At the optB88-vdW level, hcp indium metal shows a volume of 28 A^3/atom. As measured, In (I4/mmm) has a volume of 25.49 Å³/atom (diffraction).
At the rVV10 level, B2NSb (P-6m2) shows a volume of 16 A^3/atom.
At the GFN1-xTB (tight binding) level, ordered Sn0.5Ge0.5 (Pmma) (under uniaxial strain of -0.8% in the [100] direction) shows a volume of 28 A^3/atom.
According to LDA, CoPd (P-3m1) has a volume of 12 A^3/atom.
According to r2SCAN, 211 MAX phase Zr2AlC (-2% isotropic strain within the (0001) plane) has a volume of 17 A^3/atom.
According to r2SCAN, YFO (YFeO3) (P6_3/mmc) (+1.5% isotropic strain within the (0001) plane) (remark: not the ground state) has a volume of 13 A^3/atom. Experimentally, unstrained YFeO3 (Pnma) has a volume of 11.19 Å³/atom (diffraction).
At the PET-MAD-S 1.6+D3(BJ) (machine-learned potential) level, MoSSe (P-6m2) shows a volume of 19 A^3/atom.
According to PBEsol, barium monosulfide (BaS) (P6_3/mmc) (wurtzite-type initial configuration) has a volume of 39 A^3/atom. Experimentally, BaS (Fm-3m) has a volume of 32.58 Å³/atom (diffraction).
According to PET-OMat-S (machine-learned potential), Cr4AlSnC2 (P-6m2) (-1.2% isotropic strain within the (0001) plane) has a volume of 12 A^3/atom.
At the MACE-MPA-0 (machine-learned potential) level, BST 50/50 (BaSrTi2O6) (Imm2) (+3.6% isotropic strain within the (010) plane) shows a volume of 14 A^3/atom.
According to MACE-MPA-0 (machine-learned potential), KAsGeO (R3m) (remark: doubtful: it relaxed to a cell whose proportions differ from the given one's by over 8%) has a volume of 36 A^3/atom.
At the PBEsol level, CrFeB8 (P2/m) (-1.5% uniaxial strain along [100]) shows a volume of 7 A^3/atom.